Simulation summary

Q: What does DFT (r2SCAN) give for the sodium lanthanum tungsten oxide NaLaW$_2$O$_8$ (I4/m)?
A: The cell volume per atom is 14 Å^3/atom.

Q: What does DFT (PBE) give for the nickel zinc telluride Ni$_7$Zn$_2$Te (P4/nmm)?
A: The cell volume per atom is 14 Å^3/atom.

Task: estimate the r2SCAN+U result for the gadolinium scandium tungsten oxide GdScWO$_6$ (P2$_1$).
Answer: cell volume per atom 13 Å^3/atom

Q: What does DFT (r2SCAN) give for the silver cobalt sulfide AgCo$_8$S$_8$ (Fm$\bar{3}$m)?
A: The cell volume per atom is 15 Å^3/atom.

Q: What does hybrid DFT (HSE06) give for Li$_2$MgC$_2$O$_6$ (P$\bar{1}$)?
A: The cell volume per atom is 9 Å^3/atom.

Q: What does DFT (PBE) give for the europium chromium rhenium boride EuCrReB$_6$ (Imm2)?
A: The cell volume per atom is 10 Å^3/atom.

Task: estimate the DFT (PBE) result for the titanium zinc boride Ti$_3$Zn$_2$B$_5$ (Cmcm).
Answer: cell volume per atom 10 Å^3/atom

Task: estimate the r2SCAN+U result for the lead manganese oxide PbMn$_3$O$_4$ (I$\bar{4}$2m).
Answer: cell volume per atom 15 Å^3/atom

Task: estimate the DFT (PBE) result for the tantalum molybdenum boride Ta$_3$MoB$_2$ (Fmm2).
Answer: cell volume per atom 13 Å^3/atom

Q: What does r2SCAN+rVV10 give for BiPoF (P3m1)?
A: The cell volume per atom is 26 Å^3/atom.

Task: estimate the r2SCAN+U result for the cesium calcium cobalt oxide Cs$_2$CaCoO$_4$ (P2$_1$/m).
Answer: cell volume per atom 20 Å^3/atom

Q: What does DFT (PBEsol) give for La$_4$I$_9$Br$_3$ (P1)?
A: The cell volume per atom is 36 Å^3/atom.

Q: What does r2SCAN+rVV10 give for AgSb$_2$F$_{12}$ (P$\bar{1}$)?
A: The cell volume per atom is 14 Å^3/atom.
In experiments on it, the volume is 14.65 Å³/atom (diffraction).

Q: What does DFT (r2SCAN) give for Li4(SO4)S (Ima2)?
A: The cell volume per atom is 13 Å^3/atom.

Q: What does DFT (r2SCAN) give for CaPt3GeB (P6/mmm) (no spin)?
A: The cell volume per atom is 16 Å^3/atom.

Q: What does DFT (r2SCAN) give for the potassium barium uranium oxide K$_4$BaU$_3$O$_{12}$ (Im$\bar{3}$m)?
A: The cell volume per atom is 17 Å^3/atom.
When K4BaU3O12 (Im-3m) is measured, the volume is 16.59 Å³/atom (diffraction).

Task: estimate the DFT (PBE) result for layered LiVO2 (R-3m).
Answer: cell volume per atom 9 Å^3/atom

Task: estimate the r2SCAN+U result for the cesium nickel palladium chloride Cs$_2$NiPdCl$_6$ (P$\bar{3}$m1).
Answer: cell volume per atom 26 Å^3/atom

Q: What does DFT (r2SCAN) give for intermetallic KNaCaSn (P$\bar{3}$m1)?
A: The cell volume per atom is 36 Å^3/atom.

Task: estimate the r2SCAN+rVV10 result for CsAgCdO2 (P2/c).
Answer: cell volume per atom 21 Å^3/atom

Task: estimate the DFT (PBE) result for the potassium lithium aluminum fluoride K$_2$LiAlF$_6$ (P6$_3$mc).
Answer: cell volume per atom 13 Å^3/atom
Experiment gives K2LiAlF6 (Fm-3m) a volume of 12.06 Å³/atom (diffraction).

Q: What does DFT (r2SCAN) give for the lithium silver oxide Li$_2$Ag$_4$O$_3$ (C2/m)?
A: The cell volume per atom is 13 Å^3/atom.

Task: estimate the DFT (PBE) result for GeTe$_2$O$_6$ (P$\bar{3}$).
Answer: cell volume per atom 19 Å^3/atom
As measured, GeTe2O6 (P21/c) has a volume of 14.81 Å³/atom (293 K, diffraction).

Task: estimate the HSE06+D3 result for the rubidium vanadium chloride RbVCl$_3$ (P6$_3$/mmc).
Answer: cell volume per atom 25 Å^3/atom
In experiments on it, the volume is 25.77 Å³/atom (diffraction).